DFT results

In experiments on BaSe (NaCl structure, Fm-3m) at ambient pressure, the smallest direct gap is 3.66 eV (2 K, at X). B1 BaSe (at 1 gigapascals) was studied in GW (G₀W₀@LDA), where its calculated minimum direct energy gap equals 3.231 eV.
When NaBr (Fm-3m) is measured, the band gap is 7.5 eV (NaCl structure, approximate value). rock salt NaBr (space group Fm-3m, #225) was studied in PBE0@PBE, where its calculated minimum direct energy gap equals 6.106 eV.
WO2Br2 (space group Pmma, #51) (+1% uniaxial deformation along [100]) was studied in PBE0@PBE, where its calculated minimum direct energy gap equals 2.505 eV.
B3P2As (space group I-4m2, #119) (-0.5% uniaxial deformation along [100]) was studied in GGA-PBEsol, where its calculated minimum direct energy gap equals 0.953 eV.
Within GLLB-SC, ordered Sc0.5Al0.5N (space group I41/amd, #141) ((001) biaxial strain, ε = +1.6%) is found to have a calculated minimum direct energy gap of 2.700 eV.
ordered LiTa0.5Nb0.5O3 (space group R-3, #148) was studied in WC, where its calculated minimum direct energy gap equals 3.004 eV.
Within GGA-PBE, B3Al2Sb5 (space group I-4m2, #119) (+1% biaxial strain in (001), no Poisson relaxation) (remark: doubtful: the gap is so narrow that the bands may be crossed or inverted) is found to have a calculated minimum direct energy gap of 0.071 eV.
Within r²SCAN, PbSi4C5 (space group P3m1) is found to have a calculated minimum direct energy gap of 1.228 eV.
In the lab, C (Fd-3m) shows a smallest direct gap of 7.0 eV (diamond, approximate, optical spectrum threshold). diamond (C) was studied in HSE, where its calculated minimum direct energy gap equals 6.976 eV.
Within GGA-PBE, InSc3O6 (space group Cm, #8) (+3.6% biaxial strain in (010), no Poisson relaxation) is found to have a calculated minimum direct energy gap of 3.176 eV.
As measured, GaAlO3 (alloy, R-3c) has a band gap of 6.45 eV (film, XPS energy-loss onset). Within HSE06@PBE, GaAlO3 (space group R3, #146) is found to have a calculated minimum direct energy gap of 5.895 eV.
Within HSE06@PBE, ordered In0.75Ga0.25Se0.625S0.375 (space group Pm, #6) ((001) biaxial strain, ε = -1.6%) is found to have a calculated minimum direct energy gap of 1.567 eV.
TiSiO4 (space group C2) (+1.5% biaxial strain in the (001) plane) was studied in GGA-PBEsol, where its calculated minimum direct energy gap equals 3.798 eV.
AlGe2TaO6 (space group P4/mmm) was studied in r2SCAN+rVV10, where its calculated minimum direct energy gap equals 1.571 eV.
Within HSE, Li2PtH4 (space group I4/mmm, #139) is found to have a calculated minimum direct energy gap of 3.283 eV.
Within GGA-PBEsol, ZnIn2Se2Te2 (space group C2, #5) is found to have a calculated minimum direct energy gap of 0.589 eV.
ordered Cd2Sn0.5Si0.5O4 (space group I-4, #82) (+1.5% strain along the [001] axis, no transverse cell relaxation) was studied in HSE06@PBE, where its calculated minimum direct energy gap equals 2.513 eV.
rock salt MgS was studied in r²SCAN, where its calculated minimum direct energy gap equals 4.666 eV.
AlB5N6 (space group P-62m, #189) (+3% uniaxial deformation along [1-100]) was studied in HSE06@PBE, where its calculated minimum direct energy gap equals 5.155 eV.
Within HSE06@PBE, ordered Cd0.5Zn0.5SiO3 (space group R3, #146) is found to have a calculated minimum direct energy gap of 4.930 eV.
When unstrained Li2ZnSnSe4 (monoclinic, Pc) is measured, the band gap is 2.0 eV. Li2ZnSnSe4 (space group I-4, #82) (+2% biaxial strain in (001), no Poisson relaxation) was studied in GGA-PBE, where its calculated minimum direct energy gap equals 1.444 eV.
Within HSE, Cs2ZrF6 (space group P-3m1, #164) is found to have a calculated minimum direct energy gap of 9.284 eV.
ordered Mg0.25Hg0.5Zn0.25S (space group Pmm2, #25) was studied in HSE06@PBE, where its calculated minimum direct energy gap equals 1.609 eV.
stannite Cu2CdSiTe4 (space group I-42m) was studied in GGA-PBE, where its calculated minimum direct energy gap equals 0.258 eV.
InScO3 (space group P3m1, #156) ((11-20) biaxial strain, ε = +2.4%) was studied in GW (G₀W₀@PBE), where its calculated minimum direct energy gap equals 3.149 eV.
Within GW (G₀W₀@PBE), ordered PbHf0.5Ti0.5O3 (space group Fm-3m, #225) ((001) biaxial strain, ε = +2.25%) is found to have a calculated minimum direct energy gap of 2.545 eV.
InGaAlP3 (space group P3m1, #156) (with the lattice vectors of InGaAlAs3) was studied in HSE, where its calculated minimum direct energy gap equals 1.265 eV.
ordered AlSe0.5S0.5 (space group R3m, #160) was studied in GW (G₀W₀@PBE), where its calculated minimum direct energy gap equals 3.554 eV.
Within HSE06@PBE, ordered In0.125Ga0.75Al0.125N (space group P-42m, #111) ((001) biaxial strain, ε = -2.4%) is found to have a calculated minimum direct energy gap of 2.628 eV.
ordered Na0.5Li0.5TaO2 (space group P-3m1, #164) ((0001) biaxial strain, ε = +1.6%) was studied in GW (G₀W₀@PBE), where its calculated minimum direct energy gap equals 1.962 eV.
Experimentally, Bi2O3 (β, tetragonal, P-421c) has a band gap of 2.58 eV. Within HSE, Bi2O3 (space group P-4b2) is found to have a calculated minimum direct energy gap of 1.382 eV.
ordered Hf0.25Zr0.25Ti0.5O2 (space group Pmm2, #25) ([001], [010] shear strain component = +4.5%) was studied in GGA-PBEsol, where its calculated minimum direct energy gap equals 2.248 eV.